First-principles data

[r2SCAN] CsSrBiO3 (P213): modulus of rigidity = 9 GPa, E-modulus = 25 GPa
[r2SCAN+rVV10] calcium iodate (P2₁): cell volume per atom = 15.5 Å^3/atom [experimental value: Ca(IO3)2 (P21/c): volume = 15.66 Å³/atom (diffraction)]
[r2SCAN+rVV10] Mg₂GaSbTe₂ (P3m1): formation energy = -0.69 eV per atom
[r2SCAN+rVV10] germanium(IV) selenide (I4₁/a): formation energy = -0.27 eV per atom [experimental value: GeSe2 (phase not stated): formation enthalpy = -90 kJ/mol (298 K)]
[PBE0] lutetium orthoborate (P6₃/m): calculated VBM–CBM gap = 7.47 eV
[r2SCAN+rVV10] CsSbTe₄ (P2₁/c), temperature: 300: max. principal κL (300 K, BTE, r2SCAN) = 0.62 W/mK, mean κ_lat at 300 K with no phonon–isotope scattering (r2SCAN phonon BTE) = 0.43 W/mK, fractional four-phonon contribution to the inverse lifetime of heat-carrying phonons at 300 K from Boltzmann transport theory at the r2SCAN level = 11.0 %, mean free path above which phonons carry half of the heat at 300 K (Boltzmann transport, r²SCAN) = 6.2 nm, lattice contribution to the thermal conductivity along a at 300 K (Boltzmann transport, r2SCAN functional) = 0.61 W/mK, lattice contribution to the thermal conductivity along b at 300 K (Boltzmann transport, r2SCAN meta-GGA) = 0.24 W/mK
[r2SCAN+rVV10] Ba2SnSbO6 (Fm-3m): spin polarization of the current (negative for minority spin) = 0.00 %, root-mean-square band velocity at EF = 9.45 10⁵ m/s, min. plasma freq. over all directions = 3.66 eV, electron mean free path–resistivity product λρ_0 = 35.5 10⁻¹⁶ Ω m², ρλ along the best axis = 35.5 10⁻¹⁶ Ω m², worst-axis ρλ product = 35.5 10⁻¹⁶ Ω m²
[r2SCAN+rVV10] CdZnInOF₅ (Pc): formation energy = -2.43 eV per atom